Computed values

orthorhombic Ra2SO (#44) | r2SCAN | average high-frequency dielectric constant: 4.334 | mean long-wavelength refractive index: 2.082
orthorhombic MgGeZn2SO3 (#25) | PBEsol | calculated band gap: 2.2 eV
orthorhombic InB4N5 (#44), external pressure of 3 GPa | PET-OMat-S (machine-learned potential) | atomic volume: 7 A^3/atom
hexagonal ordered Sn0.5Ge0.5 (#186), ε_[0001] = -0.5%, uniaxial | PBEsol+SOC | average DOS within approximately ±0.2 eV of the Fermi level: 0.038 states/eV per atom
BaPt2Ga2 (I4/mmm) | PBEsol (remark: without LO-TO splitting) | highest phonon wavenumber at q = 0 (without LO–TO splitting): 184 1/cm
trigonal MgCaS2O8 (#164) | HSE06 | atomic volume: 12 A^3/atom
F (I4/m), at 2 GPa | rVV10 (remark: without LO-TO splitting) | highest phonon wavenumber at q = 0 (without LO–TO splitting): 910 1/cm
cubic tin(IV) sulfide (#227), ε_[001] = -1.2%, uniaxial | CHGNet 0.3.0 (machine-learned potential) (remark: without LO-TO splitting) | highest phonon wavenumber at q = 0 (without LO–TO splitting): 292 1/cm; vs measured: unstrained SnS2 (P-3m1): highest zone-centre phonon 339 cm⁻¹ (single crystal, room-temperature far-infrared reflectivity)
orthorhombic Hf2BC (#38) | PBEsol | polycrystalline transverse sound velocity: 3.502 km/s | Debye temperature derived from elastic moduli: 504.2 K
A15 GaNb3 (#223) | AM05 | average DOS within approximately ±0.2 eV of the Fermi level: 1.521 states/eV per atom
hexagonal ordered Ba0.5Ca0.5As (#187), ε_[1-100] = -2%, uniaxial | r2SCAN | wavenumber of the lowest-lying optical phonon at the Brillouin zone centre (negative if imaginary): 99.27 1/cm
rhombohedral Mg3BeTeS3 (#160) | GAM | static dielectric constant κ: 8